[PBEsol] α-Sr2VO4 (remark: doubtful): density = 5.353 g/cm³, mean distance to the nearest neighbour = 2.083 Å, lattice constant a = 3.792 Å, lattice constant c = 12.52 Å, mean distance from the V site to its 6 nearest neighbours = 1.921 Å [experiment: a = 3.837, c = 12.543 Å (powder, 280 K, high-resolution synchrotron XRD)]
[PBEsol] Cu2GaAlS4 in #82, fixed Cu2GaAlSe4 cell: mean distance to the nearest neighbour = 2.388 Å, mean distance from the S site to its 4 nearest neighbours = 2.406 Å
[PBE] YSnGe in #63, fixed YAlGe cell: density of states within about 0.2 eV of the Fermi level = 0.404 states/eV per atom
[SevenNet-0 (machine-learned potential)] Zr3Cu4Ga2 in P-62m: shear modulus (Hill average) = 34.75 GPa, Young's modulus (Hill average) = 95.70 GPa, elastic constant C11 = 161.3 GPa, elastic constant C12 = 109.3 GPa, elastic constant C13 = 115.8 GPa, elastic constant C33 = 163.7 GPa
[PBEsol] Ba3In2O5F2 in #139: mean electron effective mass = 0.33 electron masses
[r²SCAN] Ta4WHf2C7 in #8: density of states within about 0.4 eV of the Fermi level = 0.255 states/eV per atom
[PET-OMat-S (machine-learned potential)] Hf3ZrN4 in I4/mmm, +2.4% biaxial strain in the (110) plane: energy relative to the unstrained cell = 18.28 meV/atom, mean in-plane stress, positive in tension = 10.17 GPa
[WC] Sn3STe2 in #164: elastic constant C44 = 51.42 GPa, Poisson's ratio (Hill average) = 0.254, longitudinal speed of sound in a polycrystal = 3.909 km/s, transverse speed of sound in a polycrystal = 2.246 km/s, elastic Debye temperature = 241.8 K
[LDA] ordered CdS0.625Se0.375 in #6, under uniaxial strain of +1% in the [001] direction, other dimensions fixed: theoretical band gap = 0.65 eV
[PBE] ordered Ga0.5Sc0.5N in #156: theoretical smallest direct gap = 2.108 eV
[LDA] ordered Al0.5In0.5 in #123, ε_[001] = +4.5%, uniaxial: lowest optical phonon at the zone centre (negative if imaginary) = 84.96 cm⁻¹
[r²SCAN] Sc2InN3 in #164, +1.2% (0001) biaxial strain: theoretical band gap = 1.50 eV
[PBE+D3(BJ)] CuCl in #225 (remark: doubtful: the result may have an error that comes from the set-up or the analysis): bulk modulus = 99 GPa [experiment: CuCl (sphalerite, F-43m): bulk modulus 39.3 GPa]
[PBE] AuCu2AsS4 in P-42m: density of states within about 0.2 eV of the Fermi level = 0.472 states/eV per atom
[PBE+D3(BJ)] ScSe in #164: volume = 21.7 Å³ per atom [experiment: ScSe (Fm-3m): volume 20.09 Å³/atom (diffraction)]
[r²SCAN] PbSrZr2O6 in #121 (remark: doubtful): hole mass (harmonic mean over directions) = 1.784 m_e